- triclinic In3Ga4PAs6 (P1, no. 1): r2SCAN+rVV10 computed widest DOS gap near the Fermi level EF 0.600 eV, computed HOMO-LUMO gap 0.600 eV
- SrBiO3 (R3), neutral Sr vacancy (site 1 of 2), 30-atom cell: optB88-vdW (remark: doubtful) total spin magnetic moment of the cell 0.249 Bohr magnetons, highest spin magnetic moment among all atomic sites 0.037 Bohr magnetons
- (1 0 0)-oriented orthorhombic RbLi2F3 surface (Immm, no. 71), 9.6 Å thick: DFT (LDA) CBM depth below vacuum 1.28 eV
- BaO (P42/mnm), La substituting for Ba, 1 in 16: DD-RSH-CAM (remark: doubtful) total spin magnetic moment of the cell 1 Bohr magnetons
- Ru3CuAl4 (P4/mmm), neutral Ru vacancy (site 1 of 3), 32-atom cell: hybrid DFT (HSE06) electronic DOS in a window of about ±0.4 eV centered on the Fermi energy 0.285 states/eV per atom
- LaBiO4, film, in (001) orientation,, ~10 Å thick, indexed on the ordered crystal's axes, outermost O replaced by S: DFT-PBEsol ionization potential 5.88 eV
- monoclinic Sc7TaAg4Zn4 (C2/m, no. 12), widely separated impurity pair: hybrid DFT (HSE06) electronic DOS in a window of about ±0.4 eV centered on the Fermi energy 0.572 states/eV per atom
- MgMn2Cl6 (C2/m), neutral Cl vacancy (next to 1 Mg and 2 Mn), 36-atom cell: rVV10 (remark: not the ground state) computed widest DOS gap near the Fermi level EF 1.497 eV, computed HOMO-LUMO gap 0.054 eV
- (0 1 0)-oriented monoclinic Ni3AgSn2Bi surface (Cm, no. 8), 6.3 Å thick: DFT (r2SCAN) workfunction 4.41 eV
- (0001)-oriented hexagonal Sr3CoC3N3 surface (P6_3/m, no. 176), 5.3 Å thick: r2SCAN+rVV10 CBM depth below vacuum 1.72 eV
- (0 0 1)-oriented monoclinic PdNi2Sn4 surface (C2/m, no. 12), 5.1 Å thick: DFT (LDA) workfunction 4.42 eV
- L11 PtCu, Mo_Pt, 1 of 16 replaced: hybrid DFT (HSE06) electronic DOS in a window of about ±0.4 eV centered on the Fermi energy 0.375 states/eV per atom
- tetragonal InAu7Ge2 (I4/mmm, no. 139): DFT-PBEsol B0 119 GPa
- cubic LiLuPdGe (F-43m, no. 216), neutral Li_Ge, 32-atom cell, μi = μi(pure element): DFT (r2SCAN) E_form 2.30 eV
- (10-10)-oriented hexagonal Mg3CuAl3Ge2 surface (P-62m, no. 189), 11.6 Å thick: r2SCAN+D3(BJ) surface energy γ 1.07 J m-2
- orthorhombic HfZrCu6 (Pmm2, no. 25), neutral Va_Zr, supercell of 32 atoms: HSEsol electronic DOS in a window of about ±0.4 eV centered on the Fermi energy 0.391 states/eV per atom
- (11-20)-oriented trigonal Al2WO6 surface (P-31m, no. 162), 9.5 Å thick: HLE17 CBM depth below vacuum 6.65 eV
- hexagonal ZrFe6Ge6 (P6/mmm, no. 191): PBEsol+DMFT (remark: not the ground state) highest long-lived on-site d-electron moment in the paramagnetic (PM) phase 1.000 Bohr magnetons, maximum instantaneous local moment of a d shell 1.931 Bohr magnetons, ratio of the quasiparticle effective mass to the band mass 2.392
- (1 0 0)-oriented orthorhombic Ta2InSe2S2 surface (Imm2, no. 44), 5.1 Å thick: TM computed energy band gap 0.00 eV
- monoclinic Mo2Sb3 (C2/m, no. 12): hybrid DFT (HSE06) electronic DOS in a window of about ±0.2 eV centered on the Fermi energy 0.258 states/eV per atom
- trigonal Lu2O2S (P-3m1, no. 164), neutral O_i, supercell of 30 atoms: hybrid DFT (HSE06) computed widest DOS gap near the Fermi level EF 3.754 eV, computed HOMO-LUMO gap 3.754 eV [lab value: Lu2O2S (P-3m1): optical gap = 4.48 eV (at an unstated temperature, by diffuse reflectance, on a powder)]
- cubic Pd3Bi2S2 (I2_13, no. 199), Sn_Bi, 1 of 8 replaced: DFT (r2SCAN) cell parameter a 8.369 Å, average distance from the dopant site to its 3 nearest neighbors 2.713 Å, relative variation of the volume per atom -0.761 %
- trigonal Zr4V2C3N3 (P3m1, no. 156), Mn_V (next to 3 C and 3 N), 1 of 6 replaced: TASK electronic DOS in a window of about ±0.4 eV centered on the Fermi energy 0.312 states/eV per atom, spin polarization near EF 33.71 %, total spin magnetic moment of the cell 9.796 Bohr magnetons, highest spin magnetic moment among all atomic sites 3.373 Bohr magnetons
- Mg2MnCl6, two-dimensional structure: PBEsol+SOC highest spin magnetic moment among all atomic sites 4.435 Bohr magnetons, magnitude of the largest atomic orbital magnetic moment 0.003 Bohr magnetons